DFT results

Formula & Space group & Case & Method & Remark & Result & observed \\
\hline
L21 YAu$_{2}$In & - & - & AM05 & - & lowest Γ-point phonon frequency excluding acoustic modes (imaginary reported as negative) 68.92 cm⁻¹ & - \\
ReO3-type WO$_{3}$ & - & - & GGA-PBE & without LO-TO splitting & highest optical phonon frequency at Γ 553 cm⁻¹ & - \\
Cr$_{4}$ZnSiC$_{2}$ & P-6m2, no. 187 & -0.8% (0001) biaxial strain & GGA-PBEsol & - & atomic volume 10.4 Å³/atom & - \\
H$_{2}$InTiO$_{4}$ & Pm, no. 6 & - & MACE-MPA-0 (machine-learned potential) & without LO-TO splitting & highest optical phonon frequency at Γ 2963 cm⁻¹ & - \\
Cs$_{2}$TaNbO$_{6}$ & Pmm2, no. 25 & -2.4% (001) biaxial strain & PET-MAD-S 1.6+D3(BJ) (machine-learned potential) & - & atomic volume 17.5 Å³/atom & - \\
K$_{5}$Sr$_{2}$As$_{3}$ & I4/mmm, no. 139 & - & MACE-MPA-0 (machine-learned potential) & - & Hill shear modulus 10.59 GPa; Hill Young's modulus E$_{H}$ 26.59 GPa; C$_{11}$ 32.38 GPa; C$_{12}$ 17.18 GPa; C$_{13}$ 9.11 GPa; C$_{33}$ 29.31 GPa & - \\
α-LiIO$_{3}$ & - & +3% [0001] uniaxial strain & GGA-PBEsol & - & lowest Γ-point phonon frequency excluding acoustic modes (imaginary reported as negative) 102.3 cm⁻¹; orientationally averaged electronic relative permittivity ε$_{r}$,∞ 3.953; direction-averaged n(0) 1.988 & unstrained LiIO3 (P63): electronic permittivity = 3.06 (along c, measured optical dielectric tensor), refractive index = 1.86 (single crystal) \\
ZnSiO$_{3}$ & Ibam, no. 72 & - & GGA-PBE & - & calculated band-gap energy 3.41 eV & - \\